DFT results

compound & symmetry & system & theory & remark & cell volume per atom [Å³ per atom] & expt. \\
\hline
MAX-phase Nb$_{2}$GaC & - & - & vdW-DF2 & - & 15.5 & - \\
Ag2 Ga1 In1 Te4 & I$\bar{4}$2m, #121 & - & r²SCAN & - & 32.3 & - \\
Cl1 F3 Pd1 Rb2 & Amm2, #38 & - & r²SCAN & - & 22.4 & - \\
Nb3 S8 Se1 & C2/m, #12 & - & rVV10 & - & 20.6 & - \\
Al1 In4 Sb5 & I$\bar{4}$m2, #119 & - & HSE & - & 33.8 & - \\
Al4 Ba1 O8 Sr1 & P1, #1 & - & rigid-ion Morse (force field) & - & 13.9 & - \\
Ba4 Cl1 Sb1 Te2 & I4/mmm, #139 & - & GGA-PBEsol & - & 40.4 & - \\
Si1 Sn1 & Cm, #8 & - & BEEF-vdW & - & 27.9 & - \\
Ag1 Ba1 Na1 Sn1 Te4 & I$\bar{4}$, #82 & - & GGA-PBEsol & - & 34.1 & - \\
Hf2 N1 & R$\bar{3}$m, #166 & - & SevenNet-0 (machine-learned potential) & - & 15.5 & - \\
As1 Fr1 Na2 S4 & I$\bar{4}$2m, #121 & - & r²SCAN & - & 29.2 & - \\
In3 N1 P2 & Imm2, #44 & - & PBEsol+D3(BJ) & - & 21.5 & - \\
Pd7Li & Fm-3m & - & r²SCAN & - & 14.6 & - \\
GaN & P42/mnm & - & r²SCAN & - & 11.9 & GaN (P63mc): volume 11.52 Å³/atom (diffraction) \\
N4 Nb1 Ru1 Ta2 & Pmm2, #25 & - & r²SCAN & - & 10.7 & - \\
F6 Ni1 Sr1 & R$\bar{3}$m, #166 & - & r²SCAN & - & 12.1 & volume 12.02 Å³/atom (diffraction) \\
Ag1 Cs5 I4 & I4/mmm, #139 & - & r²SCAN & - & 58.5 & - \\
Hf1 Te4 & P4/mcc, #124 & - & BEEF-vdW & - & 32.7 & - \\
Os3 V2 & I4/mmm, #139 & - & AM05 & - & 13.5 & - \\
RbClF2 & R-3m & - & GGA-PBEsol & - & 25.8 & - \\
Bi2 Se1 Te2 & P2$_{1}$/m, #11 & - & PET-OMat-S (machine-learned potential) & - & 34.2 & - \\
As2 Cd2 Ge2 P2 Pb1 Sn1 & P1, #1 & (100) in-plane biaxial strain of +0.8% & HSE & - & 24.7 & - \\
C1 Hf1 N1 Nb1 & P4/mmm, #123 & - & LAK & - & 11.8 & - \\
Ni1 Y2 Zn1 & P4/mmm, #123 & - & MACE-MPA-0 (machine-learned potential) & - & 21.1 & - \\
Ba2Nb2O7 & C2/m & - & PET-OMAD-S (machine-learned potential) & - & 20.1 & - \\
Cd1 Mg1 Pt2 & I4/mmm, #139 & - & r²SCAN & - & 16.3 & - \\
Bi1 Cd1 P1 Si1 & I2$_{1}$2$_{1}$2$_{1}$, #24 & +1.2% axial strain in the [010] direction & HSE & - & 26.7 & - \\
Cu1 Ge1 Rh2 & Fm$\bar{3}$m, #225 & - & optB86b-vdW & - & 13.3 & - \\
Cd4SSe3 & Pm & -1.6% biaxial strain in the (001) plane & Stillinger-Weber (force field) & - & 26.4 & - \\
RbLiWO4 & I-4 & - & AM05 & - & 19.0 & - \\
GaAl6Sb4As3 & R3m & - & GGA-PBEsol & - & 26.3 & - \\
Nb2 Ru1 Ta2 & I4/mmm, #139 & - & GGA-PBEsol & doubtful: it relaxed to a cell whose proportions differ from the given one's by over 8% & 16.6 & - \\